With DFT (PBEsol), we obtain for Ca2Bi2O7 [P-1] an elastic-constant Debye temperature TD of 236.6 K. With DFT (PBEsol), we obtain for tetragonal NbNiTa2 [P4/mmm] an elastic-constant Debye temperature TD of 268.3 K. With DFT (PBEsol), we obtain for triclinic AlCl6Rb [P1] an elastic-constant Debye temperature TD of 112.8 K. With DFT (PBEsol), we obtain for tetragonal Mg2Na2PSb [P4mm] an elastic-constant Debye temperature TD of 300.0 K. With DFT (PBEsol), we obtain for trigonal CaMg2P2 [P-3m1] an elastic-constant Debye temperature TD of 511.7 K. Calculations on rhombohedral C7Ge5Ti2 [R3m] with DFT (PBEsol) yield an elastic-constant Debye temperature TD of 602.0 K. With HSE06 hybrid DFT, we obtain for monoclinic B4Nb3W [Cm] an elastic-constant Debye temperature TD of 725.1 K. With DFT (PBEsol), we obtain for α-titanium [P63/mmc] an elastic-constant Debye temperature TD of 399.7 K. As measured, it has a Debye temperature of 420 K (compiled low-temperature limit).